Simulation summary

Be3MgCd2Se6 in C2, no. 5
functional: PBEsol
incompressibility: 63 GPa

Sr2CuAl in R3m, no. 160
functional: PET-OMat-S (machine-learned potential)
C44: 8.65 GPa
Poisson's ratio (Hill): 0.323
longitudinal acoustic velocity (polycrystalline average): 3.462 km/s
transverse sound velocity v_t of the polycrystalline aggregate: 1.769 km/s
Debye temperature from elastic constants: 182.9 K

Sc2ZnSb in Amm2, no. 38
functional: PBEsol
D(E) averaged from about 0.2 eV below to about 0.2 eV above E_F: 0.760 states/eV per atom
average v_F: 3.091 10⁵ m/s
G_Hill: 44.37 GPa
Hill-averaged Young's modulus: 112.7 GPa
direction-averaged Drude plasma frequency: 3.136 eV
ρ_0λ averaged over transport directions: 16.91 10⁻¹⁶ Ω m²

Ge5SSe4 in I4/mmm, no. 139
functional: r²SCAN
cell volume per atom: 22 Å^3/atom

Ta3V2W in Cmmm, no. 65
functional: PET-MAD-S 1.6 (machine-learned potential)
G_Hill: 45.55 GPa
Hill-averaged Young's modulus: 124.9 GPa
Poisson's ratio (Hill): 0.371
longitudinal acoustic velocity (polycrystalline average): 3.973 km/s
transverse sound velocity v_t of the polycrystalline aggregate: 1.798 km/s
Debye temperature from elastic constants: 238.2 K

SrMgS2O8 in R-3, no. 148
functional: vdW-DF3-opt1
m_e*: 0.49 mₑ

NiPd2In3 in P-3m1, no. 164, keeping the Pd2PtIn3 lattice
functional: r²SCAN
D(E) averaged from about 0.2 eV below to about 0.2 eV above E_F: 0.397 states/eV per atom

Ca3InO in Pm-3m, no. 221
functional: LDA
Poisson's ratio (Hill): 0.336

Pb3Ge5 in Amm2, no. 38
functional: PBEsol
min. optical phonon freq. at Γ (imag. as negative): 18.32 cm⁻¹

Ca6Mg2O in Fm-3m, no. 225
functional: SOGGA
remark: without LO-TO splitting
maximum zone-center phonon frequency (no LO-TO splitting): 254 cm⁻¹

Hf2V3Co in R-3m, no. 166
functional: r²SCAN
cell volume per atom: 15 Å^3/atom

CdMg2S2Se in Imm2
functional: r²SCAN
min. optical phonon freq. at Γ (imag. as negative): 66.99 cm⁻¹
average high-frequency dielectric constant: 4.471
n_avg (long-wavelength limit, mean over directions): 2.114

Pd2Al3Sn in Pn-3m
functional: PBEsol
incompressibility: 117 GPa

InGa3Al3N7 in R3m, no. 160
functional: r²SCAN
m_e*: 0.27 mₑ

MgZr2Al in P4/mmm, no. 123
functional: PBEsol
incompressibility: 90 GPa

A15 Ti3Ir
functional: HSE12s
cell volume per atom: 15 Å^3/atom
experiment: volume 15.71 Å³/atom (diffraction)

CsAgSeF6 in P312, no. 149
functional: TASK
m_e*: 2.75 mₑ

InGaAlN3 in P3m1, no. 156
functional: PBEsol
remark: doubtful
static dielectric constant κ: 11

zirconium trisulphide in P21/m, no. 11, +2.25% [100] uniaxial strain
functional: r²SCAN+D3(BJ)
min. optical phonon freq. at Γ (imag. as negative): 82.46 cm⁻¹

MgCd2Zn2S5 in Imm2, no. 44, -0.5% (001) biaxial strain
functional: PET-OMat-S (machine-learned potential)
cell volume per atom: 23 Å^3/atom

SrBiS2Cl in C2/m, no. 12
functional: r²SCAN
remark: without LO-TO splitting
maximum zone-center phonon frequency (no LO-TO splitting): 299 cm⁻¹

Mg5CdPt4Au2 in I4/mmm, no. 139
functional: LDA
cell volume per atom: 16 Å^3/atom

rhenium nitride tetrachloride in I4, no. 79, under 2 GPa pressure
functional: LDA
cell volume per atom: 19 Å^3/atom

FePtCoNi5 in P4/mmm, no. 123
functional: SevenNet-0 (machine-learned potential)
formation energy from the elements: 0.0 eV per atom

CoPtSi2 in Pmc21
functional: LDA
D(E) averaged from about 0.2 eV below to about 0.2 eV above E_F: 0.232 states/eV per atom

Ga2Al2BiSb3 in C2
functional: TPSSh
remark: doubtful: it includes the strain energy of another functional's geometry
mixing energy relative to GaAlBi2 and GaAlSb2 in the I-42d structure: 4.476 meV atom⁻¹

TiVMoCo in Imm2, no. 44
functional: HSEsol
theoretical bandgap energy: 0.0 eV

In3GaAs4 in P-4m2, no. 115
functional: r²SCAN
a: 4.237 Å
unit-cell parameter c: 12.03 Å
ρ_calc: 5.490 g/cc
mean nearest-neighbour (NN) spacing: 2.582 Å
shortest bond length from As to its first coordination sphere: 2.504 Å
distance from arsenic to the furthest atom in its first coordination sphere: 2.635 Å

Ca2AuO2Br in R-3m, no. 166
functional: HSE06
theoretical smallest direct gap: 4.072 eV
directionally averaged hole effective mass (harmonic mean): 0.839 mₑ
G_Hill: 24.16 GPa
Hill-averaged Young's modulus: 63.89 GPa
C11: 99.44 GPa
C12: 47.11 GPa

A15 elemental tantalum
functional: LDA
cell volume per atom: 18 Å^3/atom
experiment: Ta (P-421m): volume 18.34 Å³/atom (diffraction)

Mo2CuRh in I4/mmm, no. 139, keeping the Mo2IrRh lattice
functional: r²SCAN
D(E) averaged from about 0.2 eV below to about 0.2 eV above E_F: 1.215 states/eV per atom
average v_F: 2.994 10⁵ m/s
direction-averaged Drude plasma frequency: 5.633 eV
in-plane Drude plasma frequency: 5.905 eV
intraband plasma frequency ω_p (E ∥ c): 5.045 eV
ρ_0λ averaged over transport directions: 7.324 10⁻¹⁶ Ω m²

Ag4In in C2/m
functional: r²SCAN
formation energy from the elements: 0.0 eV per atom